DFT results

Task: estimate the DFT (PBEsol) result for YIn2N3 (Immm) (remark: doubtful: the gap is so narrow that the bands may be inverted).
Answer: mean electron effective mass 0.07 electron masses

Q: What does DFT (PBE) give for tetragonal Fe2PtNi9 (P4/mmm, #123)?
A: The volume is 11.5 Å³ per atom.

Task: estimate the DFT (LDA) result for NiSi2 (Fm-3m).
Answer: formation energy -0.39 eV per atom
In the lab, it shows a formation enthalpy of -86.5 kJ/mol (298 K).

Task: estimate the DFT (PBEsol) result for rhombohedral MgSiPAs (R3m, #160).
Answer: volume 22.2 Å³ per atom

Task: estimate the DFT (LDA) result for CaF2 (P42/mnm).
Answer: volume 15.0 Å³ per atom
Measurements on CaF2 (Fm-3m) find a volume of 13.59 Å³/atom (diffraction).

Q: What does PET-OMAD-S (machine-learned potential) give for tetragonal Sn4C3Ge (P-4m2, #115) (remark: without LO-TO splitting)?
A: The highest zone-center phonon frequency is 573 cm⁻¹.

Task: estimate the DFT (PBE) result for a 2D sheet of ordered GeS0.5Se0.5 (-1% equibiaxial in-plane strain).
Answer: calculated band gap 0.93 eV

Q: What does DFT (PBEsol) give for tetragonal ordered CeTe0.5S0.5 (P4/mmm, #123) (-1% (100) biaxial strain)?
A: The lattice constant c is 5.906 Å, the density is 6.986 g/cm³, the mean distance to the nearest neighbour is 2.953 Å, the shortest distance from S to its first shell of neighbours is 2.953 Å, the longest distance from S to its first shell of neighbours is 2.975 Å and the strain normal to the (100) plane is 0.781 %.

Task: estimate the DFT (LDA) result for cubic Ru3Rh (Pm-3m, #221).
Answer: volume 13.2 Å³ per atom

Q: What does DFT (PBE) give for tetragonal Pt2Si (diplatinum silicide) (I4/mmm, #139) (+1.6% (110) biaxial strain)?
A: The density of states within about 0.2 eV of the Fermi level is 0.255 states/eV per atom, the mean Fermi velocity is 10.51 10⁵ m/s, the energy relative to the unstrained cell is 10.20 meV/atom and the mean in-plane stress, positive in tension is 6.295 GPa.

Task: estimate the hybrid DFT (HSE06) result for a 2D sheet of ordered Ge0.5Sn0.5SSe.
Answer: calculated band gap 1.12 eV

Q: What does DFT (PBE) give for cubic ordered MgSe0.75S0.25 (Pm-3m, #221)?
A: The Poisson's ratio (Hill average) is 0.221, the longitudinal speed of sound in a polycrystal is 5.693 km/s, the transverse speed of sound in a polycrystal is 3.406 km/s and the elastic Debye temperature is 412.7 K.

Q: What does DFT (r2SCAN) give for Al2PAs (R3m)?
A: The lattice constant a is 3.943 Å, the lattice constant c is 19.32 Å, the density is 3.061 g/cm³ and the mean distance to the nearest neighbour is 2.395 Å.

Task: estimate the PET-OMat-S (machine-learned potential) result for tetragonal IrCo2NiGe4 (P4/mmm, #123).
Answer: bulk modulus 140 GPa

Q: What does HSEsol give for Gd2GaAlO6 (R-3)?
A: The largest spin moment on one atom is 6.873 μB.

Task: estimate the RPBE result for hexagonal MgPb3 (P-6m2, #187).
Answer: density of states within about 0.2 eV of the Fermi level 0.493 states/eV per atom, mean Fermi velocity 10.69 10⁵ m/s, shear modulus (Hill average) 6.83 GPa, Young's modulus (Hill average) 19.14 GPa, elastic constant C11 42.86 GPa and elastic constant C12 26.68 GPa